Mg2CuGaSe4 in I-4, P = 6 GPa; r2SCAN+D3(BJ); average volume per atom 22 Å³ per atom
SnBiSe3 in R-3; HSE06+D3; average volume per atom 30 Å³ per atom
IrCuAl2 in Cmme, -1.6% uniaxial strain along [010]; r²SCAN; average volume per atom 13 Å³ per atom
NbNi2Al3 in P4/mmm; LDA; average volume per atom 13 Å³ per atom
Nb2GaSi in P63/mmc; r²SCAN; average volume per atom 18 Å³ per atom
SrCu2GeSe4 in I-42m; TM; average volume per atom 23 Å³ per atom
TiCu3 in Pm-3m; mBEEF; average volume per atom 13 Å³ per atom
CuSiP2 in I-42d; SG4; average volume per atom 17 Å³ per atom
Hf2CN in I41/amd; PBEsol; average volume per atom 12 Å³ per atom
BaAl2TiO6 in P21/c, P = 2.5 GPa; PET-OMAD-S (machine-learned potential); average volume per atom 12 Å³ per atom
Ag9Cu in C2/m, at 8 GPa; PBEsol; average volume per atom 15 Å³ per atom
NbMoCr2N2 in P4mm, -0.5% (001) biaxial strain; PBEsol; average volume per atom 11 Å³ per atom
SnGe5Se5Te in P2/m, at 3 GPa; r²SCAN; average volume per atom 23 Å³ per atom
CoPtIr2Ge2Si6 in Pm, -2% (001) biaxial strain; r²SCAN; average volume per atom 15 Å³ per atom
PuGa in P4/mmm; PET-OMat-S (machine-learned potential) (remark: not the ground state); average volume per atom 22 Å³ per atom
Nb2Se5 in Pmma; MACE-MPA-0 (machine-learned potential); average volume per atom 27 Å³ per atom
L12 TiPd3 in Pm-3m, +2.4% (111) biaxial strain; MEAM (force field); average volume per atom 15 Å³ per atom [experiment: unstrained TiPd3 (Pm-3m): volume 13.94 Å³/atom (diffraction)]
In4BP5 in R3m; HSE12; average volume per atom 23 Å³ per atom
C2H6Zn in P21/c; HSE06+D3 (remark: doubtful: two programs disagree under rVV10); average volume per atom 10 Å³ per atom [experiment: volume 10.61 Å³/atom (150 K, diffraction)]
PdNi4 in C2/m; EAM (force field); average volume per atom 12 Å³ per atom
In4Ga3P3As4 in R3m, at 3 GPa; PET-OMat-S (machine-learned potential); average volume per atom 25 Å³ per atom
TaTiMn4B2 in Amm2; CHGNet 0.3.0 (machine-learned potential) (remark: doubtful: it relaxed to a cell whose proportions differ from the given one's by over 8%); average volume per atom 11 Å³ per atom
Pt5PbGe in P4/mmm; HSEsol; average volume per atom 16 Å³ per atom
C3H9ClSi in P21/m; r2SCAN+D3(BJ)-ATM; average volume per atom 11 Å³ per atom [experiment: volume 11.72 Å³/atom (157 K, diffraction)]